F12Hg3KRb4 in Im-3m, no. 229 by DFT (r2SCAN) → Fermi-level DOS including spin-orbit effects 0.30 per eV per atom
Mo2FeB2 in Immm by DFT (r2SCAN) → minimum B–B interatomic distance 1.82 Å, shortest Fe–B distance 2.11 Å, shortest Mo–B distance 2.32 Å
Mg6Au5Ge in Cmmm by DFT (r2SCAN) → atomic volume 17.7 Å3/atom
Mn3O24P6Sb2Ti in P1, no. 1 by r2SCAN+U → formation enthalpy -2.34 eV per atom
Na2O6PbU in R3, no. 146 by DFT (r2SCAN) → electron effective mass 2.00 m₀
Fe2SSe3 in Pm, no. 6 by r2SCAN shifted to the HSE06 gap → index of refraction for b-polarized light (589 nm) 4.82, nc(589 nm) 5.15, n(589 nm) for E ⊥ bc 5.63
Sc2Hf3Zr in C2/c by DFT (r2SCAN) → atomic volume 23.1 Å3/atom
Ba4NpO12Pu3 in R-3, no. 148 by r2SCAN+U → shortest Pu–O distance 2.23 Å, shortest Np–O distance 2.24 Å, shortest Ba–O distance 2.74 Å
ReB2-type MnB2 in P63/mmc by DFT (r2SCAN) → atomic volume 7.7 Å3/atom [observed: MnB2 (P6/mmm): volume = 7.92 Å³/atom (diffraction)]
La4YMg2 in R-3m by DFT (r2SCAN) → C11 55.5 GPa, C12 25.9 GPa, C13 15.0 GPa, C33 73.2 GPa, C44 14.7 GPa, C14 8.1 GPa
P4Rb5 in C2/m, no. 12 by r2SCAN+rVV10 → electron effective mass 1.80 m₀
K4PaPu3Te8 in R-3m, no. 166 by r2SCAN+rVV10 → Fermi-level DOS including spin-orbit effects 0.66 per eV per atom
F6KNa2Np in R3, no. 146 by DFT (r2SCAN) → Np atomic magnetic moment μ(Np) 3.41 Bohr magnetons
IrNiRhZr in Pmmm, no. 47 by DFT (r2SCAN) → magnitude of the Ni spin magnetic moment with spin-orbit coupling 0.34 Bohr magnetons, magnitude of the Rh spin magnetic moment with spin-orbit coupling 0.18 Bohr magnetons, total spin magnetization with SOC 0.51 μB per formula unit
AuGa4Zn in P222, no. 16 by DFT (r2SCAN) → formation enthalpy 0.02 eV per atom
Bi4Cu3Sc3 in I-43d, no. 220 by DFT (r2SCAN) → main component Vzz of the EFG tensor at Sc 1.57 ×10²¹ V/m², ηQ(Sc) 0.00, modulus of the scandium nuclear quadrupole coupling e²Qq/h 8.33 MHz, highest nuclear quadrupole resonance frequency of scandium 1.78 MHz, main component Vzz of the EFG tensor at Cu 0.76 ×10²¹ V/m², ηQ(Cu) 0.00
NaCuPO4 in P212121 by r2SCAN+U → main component Vzz of the EFG tensor at Na 1.00 ×10²¹ V/m², ηQ(Na) 0.64, modulus of the sodium nuclear quadrupole coupling e²Qq/h 2.52 MHz, highest nuclear quadrupole resonance frequency of sodium 1.34 MHz, main component Vzz of the EFG tensor at Cu -15.4 ×10²¹ V/m², ηQ(Cu) 0.64
BaTaSe3 in P21/c by r2SCAN+rVV10 → modulus of the tantalum nuclear quadrupole coupling e²Qq/h 974 MHz, highest nuclear quadrupole resonance frequency of tantalum 193 MHz
Cl4MnNaTl in P21/m, no. 11 by r2SCAN+U+rVV10 → average Bader volume of Na 9.8 Å^3, average Bader volume of Tl 31.5 Å^3, average Bader volume of Mn 13.2 Å^3, average Bader volume of Cl 33.3 Å^3
C2H8Br3CuNO in P-1, no. 2 by r2SCAN+rVV10 → main component Vzz of the EFG tensor at N 1.60 ×10²¹ V/m², ηQ(N) 0.42, modulus of the nitrogen nuclear quadrupole coupling e²Qq/h 0.789 MHz, highest nuclear quadrupole resonance frequency of nitrogen 0.675 MHz, main component Vzz of the EFG tensor at Cu -12.2 ×10²¹ V/m², ηQ(Cu) 0.21
Mg2Pd4Zn3 in C2/m, no. 12 by DFT (r2SCAN) → D(EF) 0.27 per eV per atom
Ir6MoTi in P4/mmm, no. 123 by DFT (r2SCAN) → ε2 at 3 eV excluding the intraband (Drude) term 37, ε2 at 5 eV excluding the intraband (Drude) term 11
NiRuY2Zn in Imm2, no. 44 by DFT (r2SCAN) → compression modulus 101 GPa
C2H6OS in P21/c by r2SCAN+rVV10 → hydrostatic pressure coefficient of the energy gap -169 meV/GPa, computed band gap volume deformation potential 1.62 eV, computed aV (lowest direct gap) 1.58 eV, hydrostatic bulk modulus 9.6 GPa
AgF7Sr3 in Cmcm, no. 63 by r2SCAN+SOC → magnitude of the valence-band spin splitting 0.00 meV, valence-band spin-splitting constant 0.00 eV Å, spin-orbit-induced spin splitting in the conduction band 0.00 meV, conduction-band spin-splitting constant α 0.00 eV Å
Ag2PdF7 in C2/c by DFT (r2SCAN) → net magnetization 0.076 T
La2MgMnO6 in R-3 by r2SCAN+U → D_calc 6.45 g/cm3
CdGe2Tm2 in P4/mbm, no. 127 by DFT (r2SCAN) → mean imaginary dielectric constant ε₂ due to interband transitions at wavelengths of 800 to 2500 nm 20
Chevrel phase InMo6Se8 in R-3 by DFT (r2SCAN) → σ_abs/V for a small spherical nanoparticle in water at λ = 400–700 nm 7.2 μm²/μm³, σ_abs/V for a small spherical nanoparticle in water at λ = 700–1350 nm 3.4 μm²/μm³
Cr2Mo2Ti in Cmcm, no. 63 by DFT (r2SCAN) → number of electrons in occupied 3d states per Ti atom 2.8, occupied Ti 3d band centre relative to EF -1.69 eV, number of electrons in occupied 4d states per Mo atom 5.2, occupied Mo 4d band centre relative to EF -2.59 eV, number of electrons in occupied 3d states per Cr atom 5.2, occupied Cr 3d band centre relative to EF -1.79 eV
CuGeTa in Pnma, no. 62 by DFT (r2SCAN) → shear elastic modulus 83.4 GPa, tensile modulus 218 GPa, Poisson coefficient 0.31, D_calc 12.1 g/cm3, hydrostatic bulk modulus 186 GPa, universal anisotropic index 0.20
K3NaOs2O9 in P63/mmc by DFT (r2SCAN) → R(450 nm) 19 %, R(550 nm) 16 %, R(633 nm) 13 %, R(650 nm) 13 %